r2SCAN predicts that Be1 Mg3 O4 (P6_3mc) has an electron effective mass of 0.42 electron masses.
DD-r2SCANH+SOC gives Cl2 H1 Tl1 (R-3m) a calculated band gap of 6.10 eV.
r2SCAN+D3(BJ)-ATM gives Cs3 Rb1 Te2 (P-4m2) (under 0.5 GPa) a calculated band gap of 2.21 eV.
MACE-MPA-0 (machine-learned potential) predicts that Na2 O6 Te1 Ti1 (R-3) has a shear modulus (Hill average) of 38.19 GPa, a Young's modulus (Hill average) of 104.9 GPa, an elastic constant C11 of 265.9 GPa, an elastic constant C12 of 83.39 GPa, an elastic constant C13 of 74.55 GPa and an elastic constant C33 of 245.7 GPa.
r2SCAN+D3(BJ)-ATM gives SrRuO3 (monostrontium ruthenate) (Imma) a volume of 12.1 Å³ per atom. Measurements on SrRuO3 (Pnma) find a volume of 12.08 Å³/atom (diffraction).
r2SCAN+D3(BJ)-ATM gives Ba2CdWO6 (I4/m) (at 6 GPa) (remark: without LO-TO splitting) a highest zone-center phonon of 871 cm⁻¹. As measured, Ba2CdWO6 (Fm-3m) at ambient pressure has a highest zone-centre phonon of 845 cm⁻¹ (powder, Raman).
r2SCAN+rVV10 predicts that Ag2 Ga1 Ge1 Sr1 (Imm2) has a density of states within about 0.2 eV of the Fermi level of 0.356 states/eV per atom.
r2SCAN gives Ti2C (P42/mnm) a phonon-limited resistivity at 300 K of 26.5 μΩ cm.
PBEsol predicts that YPt3P (P4mm) has a phonon-limited resistivity at 300 K of 30.9 μΩ cm.
HSE06 predicts that Ga2Al2As3Sb (Cmm2) (+3% uniaxial strain along [010]) has a calculated band gap of 0.97 eV.
r2SCAN+D3(BJ) predicts that Ag1 Ga1 P2 Se6 (C2) has a hole mass (harmonic mean over directions) of 0.646 m_e and a highest zone-centre vibration of the computed cell of 467.3 cm⁻¹.
PBEsol predicts that CsLiTeBr4Cl2 (C2) has a formation energy of -1.17 eV per atom.
PET-OMat-S (machine-learned potential) predicts that Cd1 Ir5 (P4/mmm) has a lowest optical phonon at the zone centre (negative if imaginary) of 61.89 cm⁻¹.
PET-MAD-S 1.6 (machine-learned potential) predicts that Al1 Sc3 Zn2 (P-3m1) has a formation energy of -0.47 eV per atom.
MS1 gives Ge1 Sc3 Zn2 (P-3m1) a formation energy of -0.54 eV per atom.
r2SCAN+rVV10 predicts that Pt2SeS (Fmmm) (remark: doubtful: it includes the strain energy of another functional's geometry) has a formation energy of -0.43 eV per atom.
PBEsol gives InTaO4 (indium orthotantalate) (Cmmm) (biaxially strained by +4.5% in the (001) plane) an energy relative to the unstrained cell of 44.41 meV/atom and a mean in-plane stress, positive in tension of 12.42 GPa.
PBEsol predicts that Ga1 In3 P2 Sb2 (R3m) has a density of states within about 0.2 eV of the Fermi level of 0.038 states/eV per atom, a shear modulus (Hill average) of 26.90 GPa, a Young's modulus (Hill average) of 69.35 GPa, an elastic constant C11 of 94.95 GPa, an elastic constant C12 of 36.99 GPa and an elastic constant C13 of 30.67 GPa.
HISS+SOC predicts that Bi1 O3 Sc1 (Cc) (biaxially strained by +1.5% in the (100) plane) has a calculated band gap of 4.05 eV.
PET-OMat-S (machine-learned potential) gives Al3 As1 P2 (I-4m2) (biaxially strained by +0.5% in the (001) plane) an energy relative to the unstrained cell of 0.404 meV/atom and a mean in-plane stress, positive in tension of 0.592 GPa.
r2SCAN+SOC gives GaGeSb (P-3m1) a calculated band gap of 0.00 eV.
HSE06 predicts that Ag1 In1 Zr2 (Cmmm) has a density of states within about 0.2 eV of the Fermi level of 0.691 states/eV per atom and a mean Fermi velocity of 4.883 10⁵ m/s.
rigid-ion Morse (force field) predicts that Ge1 O8 Sn2 Zn2 (C2) has a volume of 11.7 Å³ per atom.
PET-OMAD-S (machine-learned potential) predicts that AuGaS2 (R-3m) has an elastic constant C44 of 6.40 GPa and a Poisson's ratio (Hill average) of 0.385.